Calculated properties

cubic dititanium carbide, B on the C site (B_{C}), 25% B doping by PBE → unit cell dimension a 8.697 Å, average bond length at the dopant site (6 nearest neighbors) 2.165 Å, change in cell volume per atom 2.130 %
PbMg5 in #189, Sn on the Mg site (Sn_{Mg}) (next to 10 Mg and 2 Pb), 1 of 30 replaced by PBEsol → unit cell dimension a 5.534 Å, c-axis lattice parameter 5.316 Å, average bond length at the dopant site (12 nearest neighbors) 3.224 Å, change in cell volume per atom 0.146 %
GaIn2As3 in #156 by PBEsol → unit cell dimension a 4.192 Å, c-axis lattice parameter 20.82 Å
sodium hexachloroniobate in #14 by PBE+D3(BJ) → unit cell dimension a 6.359 Å, lattice constant b 6.818 Å, c-axis lattice parameter 18.89 Å, crystal density 2.666 g cm⁻³, ⟨dNN⟩ 2.414 Å, β (conventional cell) 91.09 deg [expt.: a = 6.411, b = 6.911, c = 19.13 Å (powder XRD, on the paper's own axes)]
W3Mo5N8 in P-6m2, S substituting for N (site 4 of 4), 12.5% S by r2SCAN → unit cell dimension a 2.874 Å, c-axis lattice parameter 23.66 Å, average bond length at the dopant site (6 nearest neighbors) 2.475 Å, change in cell volume per atom 4.914 %
CrHf4N5 in #87, O on the N site (O_{N}) (next to 2 Cr and 4 Hf), 1 of 15 replaced by PBEsol → unit cell dimension a 6.973 Å, c-axis lattice parameter 4.465 Å, average bond length at the dopant site (6 nearest neighbors) 2.318 Å, change in cell volume per atom -0.228 %
zirconium disilicide in #15 by PBE → unit cell dimension a 3.704 Å, lattice constant b 14.79 Å, c-axis lattice parameter 3.679 Å
TiZr2N3 in #71, O on the N site (O_{N}) (site 1 of 2), 6.67% O doping by PBEsol → unit cell dimension a 3.150 Å, lattice constant b 4.457 Å, c-axis lattice parameter 9.445 Å, average bond length at the dopant site (6 nearest neighbors) 2.311 Å, change in cell volume per atom 0.201 %
Ni2In3 in P-3m1 by PBE → unit cell dimension a 4.432 Å, c-axis lattice parameter 5.369 Å, crystal density 8.395 g cm⁻³, ⟨dNN⟩ 2.660 Å, minimum interatomic distance 2.658 Å [expt.: a = 4.39 Å (experimental value quoted from a crystallographic compilation)]
SnGeSe4 in #10, Sb on the Se site (Sb_{Se}) (next to 2 Ge and 1 Sn), 1 of 16 replaced by r²SCAN+D3(BJ) → unit cell dimension a 6.336 Å, lattice constant b 3.854 Å, c-axis lattice parameter 6.415 Å, average bond length at the dopant site (3 nearest neighbors) 2.718 Å, change in cell volume per atom 3.644 %
Zr2CN in R-3m by PBE → unit cell dimension a 3.284 Å, c-axis lattice parameter 16.10 Å, crystal density 6.903 g cm⁻³, ⟨dNN⟩ 2.319 Å, minimum interatomic distance 2.315 Å
calcite-type gallium borate, Si on the B site (Si_{B}), 1 of 8 replaced by r2SCAN → unit cell dimension a 4.607 Å, c-axis lattice parameter 14.47 Å, average bond length at the dopant site (3 nearest neighbors) 1.670 Å, change in cell volume per atom 3.454 %
hexagonal rhenium diboride, Cr on the Re site (Cr_{Re}), 1 of 8 replaced by r2SCAN → unit cell dimension a 2.890 Å, c-axis lattice parameter 7.452 Å, average bond length at the dopant site (8 nearest neighbors) 2.210 Å, change in cell volume per atom -1.371 %
niobium disilicide in #151, Mo on the Nb site (Mo_{Nb}), 1 of 9 replaced by r2SCAN → unit cell dimension a 4.779 Å, c-axis lattice parameter 6.564 Å, average bond length at the dopant site (10 nearest neighbors) 2.676 Å, change in cell volume per atom -0.951 %
Sc4YN5 in #166, Si on the N site (Si_{N}) (site 1 of 3), 1 of 15 replaced by PBEsol → unit cell dimension a 3.251 Å, c-axis lattice parameter 40.17 Å, average bond length at the dopant site (6 nearest neighbors) 2.546 Å, change in cell volume per atom 4.030 %
SnZnAg2O4 in #12 by PBE → unit cell dimension a 12.80 Å, lattice constant b 3.209 Å, c-axis lattice parameter 5.547 Å, crystal density 6.836 g cm⁻³, ⟨dNN⟩ 2.096 Å, β (conventional cell) 98.54 deg